Calculated properties

At the SevenNet-l3i5 (machine-learned potential) level, Cu$_{6}$ZnO$_{8}$ [#225] shows an atomic volume of 12.6 Å³/atom.
According to LDA, In$_{4}$SnC$_{2}$Se [#187] has an atomic volume of 18.5 Å³/atom.
At the PBEsol level, ZnIn$_{3}$AsSe$_{4}$ [#1] (P1 ordered phase, 44% dissimilar pairs) shows an atomic volume of 27.0 Å³/atom.
According to rev-vdW-DF2, B$_{2}$S$_{2}$O$_{9}$ [#5] (under an applied pressure of 1.5 GPa) has an atomic volume of 10.3 Å³/atom.
According to EAM (force field), W$_{2}$Co$_{3}$Ag$_{3}$ [#38] (under an applied pressure of 5 GPa) has an atomic volume of 14.1 Å³/atom.
In the lab, H8Zn3P2O12 (Pnma) shows a volume of 9.72 Å³/atom (diffraction). At the PBEsol level, H$_{8}$Zn$_{3}$P$_{2}$O$_{12}$ [#14] shows an atomic volume of 8.6 Å³/atom.
At the SOGGA11 level, MgHg$_{2}$S$_{2}$Se [#36] shows an atomic volume of 28.4 Å³/atom.
According to r2SCAN, CrPt$_{12}$Zn$_{3}$ [#123] (-1% (001) biaxial strain) has an atomic volume of 14.6 Å³/atom.
According to r2SCAN+rVV10, Ti$_{2}$TaV$_{3}$C$_{4}$ [#164] (under an applied pressure of 4 GPa) has an atomic volume of 11.3 Å³/atom.
According to PBEsol, TiFeCoSi [F-43m] has an atomic volume of 11.3 Å³/atom.
According to r2SCAN, Ni$_{4}$Pd$_{3}$ [#139] has an atomic volume of 12.5 Å³/atom.
According to PBEsol, TaV7 [I4/mmm] (at 8 GPa) has an atomic volume of 13.1 Å³/atom.
At the PBEsol level, In$_{5}$AlP$_{3}$Sb$_{3}$ [#38] (+2.4% strain applied along the [010] axis) shows an atomic volume of 23.8 Å³/atom.
At the r2SCAN level, CdAu$_{4}$As$_{2}$ [#166] (remark: doubtful: it relaxed to a cell whose proportions differ from the given one's by over 8%) shows an atomic volume of 19.5 Å³/atom.
At the MEAM (force field) level, TiCo$_{8}$ [#139] (-0.8% strain applied along the [001] axis) shows an atomic volume of 11.3 Å³/atom.
According to r2SCAN, CuAsTe$_{3}$ [#36] has an atomic volume of 28.3 Å³/atom.
According to PET-OMat-S (machine-learned potential), SrCu$_{4}$P$_{3}$ [#123] has an atomic volume of 15.5 Å³/atom.
At the r2SCAN level, Ti$_{2}$Te [#194] shows an atomic volume of 20.2 Å³/atom.
At the mBEEF level, BeCdZnSe3 [Imm2] shows an atomic volume of 22.8 Å³/atom.
At the PET-OMAD-S (machine-learned potential) level, Ga$_{4}$BNAs$_{4}$ [#44] shows an atomic volume of 18.3 Å³/atom.
As measured, unstrained ZnTe (P63mc) has a volume of 27.59 Å³/atom (diffraction). According to r2SCAN, wurtzite ZnTe [#186] (+3% (11-20) biaxial strain) has an atomic volume of 29.8 Å³/atom.
At the PBEsol level, ZrTa3C4 [C2/m] shows an atomic volume of 11.3 Å³/atom.
According to r2SCAN, Ti$_{2}$CoZn [#123] has an atomic volume of 14.0 Å³/atom.
In experiments on In2Te3 (F-43m), the volume is 35.18 Å³/atom (diffraction). According to vdW-DF-C09, In$_{2}$Te$_{3}$ [#44] has an atomic volume of 35.0 Å³/atom.
According to PBEsol, MgHg2S3 [Cc] (-2.4% uniaxial strain along [010]) has an atomic volume of 24.2 Å³/atom.
In the lab, unstrained Cu2ZnSnS4 (I-4) shows a volume of 20.02 Å³/atom (293 K, diffraction). At the r2SCAN level, kesterite Cu$_{2}$ZnSnS$_{4}$ (-2.4% strain applied along the [110] axis) shows an atomic volume of 19.6 Å³/atom.
When unstrained ZnSe (P63mc) is measured, the volume is 22.39 Å³/atom (diffraction). According to PET-MAD-S 1.6+D3(BJ) (machine-learned potential), wurtzite ZnSe [P63mc] (-1.5% uniaxial strain along [1-100]) has an atomic volume of 22.2 Å³/atom.
At the r2SCAN level, RbGeBi [#186] shows an atomic volume of 36.3 Å³/atom.
At the HSE06 level, ilmenite ZnSnO$_{3}$ shows an atomic volume of 11.5 Å³/atom.
According to PBEsol, LaLuCu$_{2}$O$_{6}$ [#155] (under an applied pressure of 8 GPa) has an atomic volume of 10.5 Å³/atom.
At the r2SCAN level, InYTe2 [P4/mmm] shows an atomic volume of 30.4 Å³/atom.
According to AM05, SrAg$_{3}$Ga$_{2}$ [#191] has an atomic volume of 20.4 Å³/atom.